Q: What does DFT-r2SCAN give for Cd3ZnS3Te (Pm) (+1% biaxial strain in the (010) plane, other dimensions held) (remark: without LO-TO splitting)?
A: The highest-frequency Γ mode without LO–TO splitting is 288 cm-1.

Task: estimate the DFT-PBEsol result for TaHf2W3 (P4/mmm, #123) (on the lattice of TaNb2W3) (remark: without LO-TO splitting).
Answer: highest-frequency Γ mode without LO–TO splitting 191 cm-1

Task: estimate the PET-OMat-S (machine-learned potential) result for Ga4P2AsSb (P3m1, #156) (+2% uniaxial strain along [1-100]) (remark: without LO-TO splitting).
Answer: highest-frequency Γ mode without LO–TO splitting 340 cm-1

Task: estimate the DFT-PBEsol result for CsSrH2F (P4/mmm, #123) (at 1.5 GPa) (remark: without LO-TO splitting).
Answer: highest-frequency Γ mode without LO–TO splitting 1155 cm-1

Task: estimate the Stillinger-Weber (force field) result for Cd3Zn3S2Te4 (P3m1, #156) (+1.12% shear strain between [1-100] and [0001]) (remark: without LO-TO splitting).
Answer: highest-frequency Γ mode without LO–TO splitting 390 cm-1

Task: estimate the DFT-PBEsol result for MgY2Cd (P4mm, #99) (remark: without LO-TO splitting).
Answer: highest-frequency Γ mode without LO–TO splitting 202 cm-1

Task: estimate the optB88-vdW result for 2H-WS2 (P63/mmc, #194) (+6.75% shear strain between [0001] and [1-100]) (remark: without LO-TO splitting).
Answer: highest-frequency Γ mode without LO–TO splitting 432 cm-1
As measured, unstrained WS2 (P63/mmc) has a highest zone-centre phonon of 438.3 cm⁻¹ (powder, 300 K, infrared reflectance).

Task: estimate the PET-OMAD-S (machine-learned potential) result for B1 YN (+1.5% biaxial strain in the (001) plane, other dimensions held) (remark: without LO-TO splitting).
Answer: highest-frequency Γ mode without LO–TO splitting 249 cm-1

Task: estimate the DFT-PBEsol result for CdB2O4 (Cccm, #66) (remark: without LO-TO splitting).
Answer: highest-frequency Γ mode without LO–TO splitting 1218 cm-1

Task: estimate the HISS result for Zn2C (P63/mmc) (on the lattice of Al2C) (remark: without LO-TO splitting).
Answer: highest-frequency Γ mode without LO–TO splitting 583 cm-1

Q: What does DFT-PBEsol give for BaSr3Ni4Si4 (I4mm, #107) (+2.25% biaxial strain in the (100) plane) (remark: without LO-TO splitting)?
A: The highest-frequency Γ mode without LO–TO splitting is 356 cm-1.

Task: estimate the MACE-MPA-0 (machine-learned potential) result for BeHg3TeS3 (R3m, #160) (remark: without LO-TO splitting).
Answer: highest-frequency Γ mode without LO–TO splitting 442 cm-1

Task: estimate the DFT-r2SCAN result for YSc3In2N6 (P2/m, #10) (remark: without LO-TO splitting).
Answer: highest-frequency Γ mode without LO–TO splitting 628 cm-1

Task: estimate the PET-OMat-S (machine-learned potential) result for MgNb2Rh3 (P4/mmm) (remark: without LO-TO splitting).
Answer: highest-frequency Γ mode without LO–TO splitting 291 cm-1

Task: estimate the SevenNet-l3i5 (machine-learned potential) result for MgLa2TlN (P4/mmm, #123) (remark: without LO-TO splitting).
Answer: highest-frequency Γ mode without LO–TO splitting 366 cm-1

Q: What does PET-MAD-S 1.6 (machine-learned potential) give for Fr2KYBr6 (Fm-3m) (remark: without LO-TO splitting)?
A: The highest-frequency Γ mode without LO–TO splitting is 190 cm-1.

Task: estimate the DFT-r2SCAN result for Cs2OsO2F4 (C2/m) (remark: without LO-TO splitting).
Answer: highest-frequency Γ mode without LO–TO splitting 948 cm-1

Task: estimate the DFT-PBEsol result for Ba2ScO3Cl (P4/nmm) (remark: without LO-TO splitting).
Answer: highest-frequency Γ mode without LO–TO splitting 613 cm-1

Q: What does DFT-HSE06 give for HfTiAu2 (P4mm, #99) (-2.25% biaxial strain in the (001) plane) (remark: without LO-TO splitting)?
A: The highest-frequency Γ mode without LO–TO splitting is 266 cm-1.

Task: estimate the DFT-PBEsol result for Mg3Y2O6 (R3m) (remark: without LO-TO splitting).
Answer: highest-frequency Γ mode without LO–TO splitting 689 cm-1

Q: What does WC give for KSr2AsO (P4/mmm, #123) (remark: without LO-TO splitting)?
A: The highest-frequency Γ mode without LO–TO splitting is 404 cm-1.

Q: What does SevenNet-l3i5 (machine-learned potential) give for Ta2MoVC4 (Pmm2) (remark: without LO-TO splitting)?
A: The highest-frequency Γ mode without LO–TO splitting is 691 cm-1.

Q: What does DFT-PBEsol give for MgZrNi2 (Fm-3m, #225) (+2.25% shear strain between [001] and [110]) (remark: without LO-TO splitting)?
A: The highest-frequency Γ mode without LO–TO splitting is 308 cm-1.

Task: estimate the MACE-MPA-0 (machine-learned potential) result for InPd (P63/mmc, #194) (on the lattice of InCu) (remark: without LO-TO splitting).
Answer: highest-frequency Γ mode without LO–TO splitting 313 cm-1

Task: estimate the DFT-PBEsol result for cubic double perovskite Sr2AlNbO6 (remark: without LO-TO splitting).
Answer: highest-frequency Γ mode without LO–TO splitting 838 cm-1

Task: estimate the DFT-PBEsol result for Pb2Ge3C (Imm2) (remark: without LO-TO splitting).
Answer: highest-frequency Γ mode without LO–TO splitting 607 cm-1

Task: estimate the DFT-r2SCAN result for La2Ru3Fe (R-3m) (remark: doubtful; without LO-TO splitting).
Answer: highest-frequency Γ mode without LO–TO splitting 218 cm-1

Task: estimate the SevenNet-0 (machine-learned potential) result for K3Cd2Cl7 (I4/mmm) (remark: without LO-TO splitting).
Answer: highest-frequency Γ mode without LO–TO splitting 223 cm-1

Q: What does DFT-HSE06 give for SrS2 (Immm) (remark: without LO-TO splitting)?
A: The highest-frequency Γ mode without LO–TO splitting is 501 cm-1.
Experiment gives SrS2 (C2/c) a highest zone-centre phonon of 474 cm⁻¹ (nanostructure, Raman).

Task: estimate the DFT-r2SCAN result for BaMgAlSn2 (I-4m2) (+0.75% shear strain between [001] and [100]) (remark: without LO-TO splitting).
Answer: highest-frequency Γ mode without LO–TO splitting 245 cm-1

Q: What does DFT-r2SCAN give for SnSi3 (R3m, #160) (remark: without LO-TO splitting)?
A: The highest-frequency Γ mode without LO–TO splitting is 488 cm-1.

Task: estimate the DFT-PBEsol result for CaPbWO6 (P312, #149) (on the lattice of SrPbWO6) (remark: without LO-TO splitting).
Answer: highest-frequency Γ mode without LO–TO splitting 728 cm-1